Within r2SCAN-L, Fe2Pd12ZnHg (I4/mmm) is found to have a theoretical band gap of 0.0 eV. The (100) surface of Sc3GeN (P4/mbm) (12.2 Å film) was studied in r2SCAN-L, where its theoretical band gap equals 0.0 eV. Within HSE06 hybrid DFT, the (10-10) surface of FePt5 (P-62m) (16.5 Å film) is found to have a theoretical band gap of 0.0 eV. Within LMBJ, AlB<sub>2</sub>AsPSb (Cm) is found to have a theoretical band gap of 0.9 eV. Within DFT (PBEsol), Ca2Pd6Ga (C2/m) is found to have a theoretical band gap of 0.0 eV. Within HSE06 hybrid DFT, a (11-20)-oriented Ga<sub>3</sub>AlP<sub>2</sub>Sb<sub>2</sub> surface (P3m1) (8.2 Å film) is found to have a theoretical band gap of 1.8 eV. Within HSE06 hybrid DFT, a (110)-oriented ScZrRuIr surface (F-43m) (11.4 Å film) is found to have a theoretical band gap of 0.0 eV. Within PBEsol+DMFT, the (10-10) surface of V4In2CN (P-3m1) (5.2 Å film) is found to have a theoretical band gap of 0.0 eV. Within r2SCAN+SOC, TaNb6Mo2 (C2/m) is found to have a theoretical band gap of 0.0 eV. Within HSE06 hybrid DFT, a (100)-oriented CdZn<sub>2</sub>Te<sub>3</sub> surface (Cmc2<sub>1</sub>) (6.6 Å film) is found to have a theoretical band gap of 3.0 eV. a (001)-oriented Rb<sub>2</sub>K<sub>2</sub>OBr<sub>2</sub> surface (I4/mmm) (8.6 Å film) was studied in DFT (PBEsol), where its theoretical band gap equals 1.3 eV. a (11-20)-oriented Au<sub>6</sub>AgSn<sub>8</sub> surface (R-3) (8.1 Å film) was studied in HSE06 hybrid DFT, where its theoretical band gap equals 0.0 eV. Within DFT (PBEsol), a (100) slab of silver antimony sulfide (AgSbS<sub>2</sub>) (Pnma) (6.2 Å film) is found to have a theoretical band gap of 0.4 eV. When bulk AgSbS2 (miargyrite, monoclinic, Cc) is measured, the band gap is 1.72 eV (powder, diffuse reflectance spectroscopy). The (010) surface of ReFeP (Pnma) (7.5 Å film) was studied in DFT-LDA, where its theoretical band gap equals 0.0 eV. Within HSE06 hybrid DFT, a (11-20)-oriented PdNiF<sub>2</sub> surface (R-3m) (4.3 Å film) (remark: doubtful) is found to have a theoretical band gap of 0.4 eV. Within r2SCAN meta-GGA, a (100)-oriented PdCuGa surface (I4mm) (4.6 Å film) is found to have a theoretical band gap of 0.0 eV.